* O₈Ti₂VW [C222], ε_[010] = +3.6%, uniaxial: DFT (PBEsol) average volume per atom 11.6 Å³ per atom
* tetragonal RhTi, under biaxial strain of +3.6% in the (001) plane: DFT (r2SCAN) average volume per atom 14.9 Å³ per atom; vs experiment: unstrained RhTi (P4/mmm): volume = 14.95 Å³/atom (diffraction)
* Ba₃O₉Ti₂Zr [P4/mmm]: PET-OMAD-S (machine-learned potential) average volume per atom 13.3 Å³ per atom
* HfO₃Se₅Ti₃ [Pmm2]: MACE-MPA-0 (machine-learned potential) average volume per atom 20.1 Å³ per atom
* Y2Ga3N5 [I4/mmm]: DFT (r2SCAN) average volume per atom 12.0 Å³ per atom
* PdPtS2 [Pmmm], Pmmm order with 33% unlike pairs: MACE-MPA-0 (machine-learned potential) average volume per atom 19.2 Å³ per atom
* LaH2F [P6/mmm]: DFT (PBEsol) average volume per atom 17.1 Å³ per atom
* Ge₃Ni₄Si [Cm]: r2SCAN+rVV10 average volume per atom 12.8 Å³ per atom
* YCd4SbO4 [P4/mmm], at 7.5 GPa: DFT (PBEsol) average volume per atom 16.3 Å³ per atom
* BST50 (BaSrTi₂O₆) [Pmm2], under biaxial strain of -1% in the (100) plane: DFT (PBEsol) (remark: doubtful: the cell's symmetry or starting geometry may have kept it from a lower structure) average volume per atom 12.1 Å³ per atom
* antiperovskite CCdNi₃: DFT (r2SCAN) average volume per atom 11.2 Å³ per atom
* GaN₈Sc₇ [R-3m]: DFT (PBE) average volume per atom 11.3 Å³ per atom
* cubic perovskite rubidium cadmium fluoride: SCAN average volume per atom 17.0 Å³ per atom
* AgLaO₃ [P6₃cm]: MACE-MPA-0 (machine-learned potential) (remark: doubtful) average volume per atom 15.9 Å³ per atom
* Sn5GeSi4 [R3m], +2% biaxial strain in the (11-20) plane: DFT (PBEsol) average volume per atom 27.7 Å³ per atom
* Ni3O4 [Fd-3m]: DFT (PBEsol) (remark: doubtful) average volume per atom 9.2 Å³ per atom
* cubic hafnia: DFT-LDA average volume per atom 10.4 Å³ per atom; vs experiment: volume = 11.15 Å³/atom (diffraction)
* Al₂Co₂Y₅ [Pbam]: DFT (PBE) average volume per atom 22.8 Å³ per atom
* CFTS (Cu₂FeSnS₄) [I-42m], ε_[110] = +4.5%, uniaxial: DFT (PBE) average volume per atom 20.5 Å³ per atom; vs experiment: unstrained Cu2FeSnS4 (I-42m): volume = 19.91 Å³/atom (diffraction)
* IrNiPt₂Si₂ [R-3m], under 2 GPa: DFT-LDA average volume per atom 14.3 Å³ per atom
* Al₂CdHfO₆ [P-3m1], under biaxial strain of +3% in the (0001) plane: DFT (PBEsol) average volume per atom 11.6 Å³ per atom
* AgCu₂Ir [P2/m]: PET-OMat-S (machine-learned potential) average volume per atom 14.1 Å³ per atom
* Ga₂InO₆Sc [R3], under biaxial strain of -3% in the (0001) plane: DFT (PBEsol) average volume per atom 10.5 Å³ per atom
* Mg2SnO4 [P-3m1]: DFT (PBEsol) average volume per atom 12.1 Å³ per atom
* AuKS [Cmcm], ε_[001] = -1.6%, uniaxial: AM05 average volume per atom 28.5 Å³ per atom; vs experiment: unstrained AuKS (Cmcm): volume = 26.89 Å³/atom (diffraction)
* F₈GeSn [C2/m]: DFT-LDA average volume per atom 11.5 Å³ per atom
* Sn3SiC4 [P-43m]: DFT (PBEsol) average volume per atom 14.3 Å³ per atom
* SrSbSe2F [P4/nmm], +1.2% biaxial strain in the (001) plane: PBE+D3(BJ) average volume per atom 24.0 Å³ per atom
* C₂SiZr [P6₃mc]: DFT (PBE) average volume per atom 13.5 Å³ per atom
* AlAu₄Ga₃O₈ [P-3m1]: DFT (PBE) average volume per atom 12.3 Å³ per atom
* Er4EuRh6Sn18 [F-43m]: PBE+U average volume per atom 23.7 Å³ per atom
* Sc3AlGaN5 [Cm]: PET-OMat-S (machine-learned potential) average volume per atom 10.7 Å³ per atom